With HSE06+D3(BJ), we obtain for Ge2 S7 Se3 Sn3 (No. 156) a calculated band gap of 0.85 eV.
With DFT-HSE06, we obtain for Cs2 F6 Si1 (No. 225) a calculated band gap of 9.15 eV.
With DD-r2SCANH, we obtain for As1 Bi1 O6 Sr1 (No. 149) a calculated band gap of 4.32 eV.
With rVV10, we obtain for S4 Se2 Ti3 (No. 12) (external pressure of 1 GPa) a calculated band gap of 0.00 eV.
Calculations on B2 Ca1 Ir2 (No. 70) with DFT-HSE06 yield a calculated band gap of 0.00 eV.
Calculations on Al2 As1 Ga2 P3 (No. 42) with DFT-HSE06 yield a calculated band gap of 2.08 eV.
Calculations on Cl2 O1 S1 (No. 11) with HSE06+D3(BJ) yield a calculated band gap of 4.77 eV.
With DFT-PBEsol, we obtain for N4 Th3 (No. 166) a calculated band gap of 1.31 eV. In experiments on N4 Th3 (R-3m), the band gap is 1.7 eV.
With DFT (LDA), we obtain for C1 K1 P1 (No. 9) a calculated band gap of 1.87 eV.
Calculations on As1 Ba1 Li2 P1 (No. 107) with M11 yield a calculated band gap of 4.87 eV.
With DFT-HSE06, we obtain for ErSi2 (I41/amd) (remark: doubtful: it relaxed to a cell whose proportions differ from the given one's by over 8%) a calculated band gap of 0.00 eV.
With DFT (LDA), we obtain for SnTi2S6 (C2/m) a calculated band gap of 0.29 eV.
Calculations on Ca1 Pt2 Zr1 (No. 123) with DFT-HSE06 yield a calculated band gap of 0.00 eV.
Calculations on Al1 Bi1 Te3 (No. 11) (at the lattice parameters of BiSbTe3) with optB86b-vdW yield a calculated band gap of 0.47 eV.
Calculations on Cd1 S2 Te3 Zn4 (No. 160) with rVV10+U yield a calculated band gap of 0.35 eV.
With PBEsol+D3(BJ), we obtain for Li2 Pb1 Sb2 Sr1 (No. 164) a calculated band gap of 0.38 eV.
With DFT-HSE06, we obtain for Na2 O2 Zn1 (No. 166) (at the lattice parameters of Na2NiO2) (remark: doubtful: it relaxed to a cell whose proportions differ from the given one's by over 8%) a calculated band gap of 0.47 eV.
With MS0, we obtain for Cd2 In1 K1 Se4 (No. 121) ((001) in-plane biaxial strain of +1%) (remark: doubtful: it relaxed to a cell whose proportions differ from the given one's by over 8%) a calculated band gap of 1.09 eV.
With DFT-HSE06, we obtain for wurtzite CdS (P63mc) (+1% uniaxial strain along [0001]) a calculated band gap of 1.96 eV. As measured, unstrained CdS (hexagonal (wurtzite), P63mc) has a band gap of 2.44 eV (powder, UV-Vis diffuse reflectance).
With r2SCAN+rVV10, we obtain for Ni2 Sn1 Y2 (No. 71) a calculated band gap of 0.00 eV.
With r2SCAN-L, we obtain for As1 Cd2 I1 (No. 122) a calculated band gap of 0.92 eV.
With DFT-HSE06, we obtain for Mo2GaC MAX phase (P63/mmc) (+2% biaxial strain in the (0001) plane) a calculated band gap of 0.00 eV. As measured, unstrained Mo2GaC (P63/mmc) has a band gap of 0 eV (a metal, no gap).
With r2SCAN+rVV10, we obtain for C8 Lu1 (No. 191) (at the lattice parameters of LaC8) a calculated band gap of 0.00 eV.
With WC, we obtain for As1 In1 O4 (No. 63) a calculated band gap of 1.21 eV.
Calculations on Au1 Br1 Cs2 I2 Rb2 (No. 65) with DFT-HSE06 yield a calculated band gap of 3.81 eV.
With DFT-PBEsol, we obtain for Ba2 Ge1 Se4 (No. 40) ((001) in-plane biaxial strain of -2.4%) a calculated band gap of 1.53 eV.
Calculations on Cu2NiSiO4 (P2/m) with PBEsol+DMFT yield a calculated band gap of 2.09 eV.
Calculations on Al1 Mn1 Sn1 (No. 62) ((001) in-plane biaxial strain of -0.8%) with DFT-HSE06 yield a calculated band gap of 1.82 eV.
Calculations on F2 Xe1 (No. 139) (external pressure of 4 GPa) with DSH+SOC yield a calculated band gap of 5.88 eV.
With DFT-HSE06, we obtain for Cd1 Mg2 O3 (No. 63) a calculated band gap of 2.57 eV.
Calculations on Fe2 Mn1 Sn1 (No. 225) with WC (remark: not the ground state) yield a calculated band gap of 0.00 eV.
Calculations on Al2 Ga1 N3 (No. 44) (+0.75% [001] uniaxial strain) with GLLB-SC yield a calculated band gap of 5.10 eV. Measurements on Al2 Ga1 N3 (alloy, P63mc) find a band gap of 4.87 eV (film, optical transmittance and reflectance).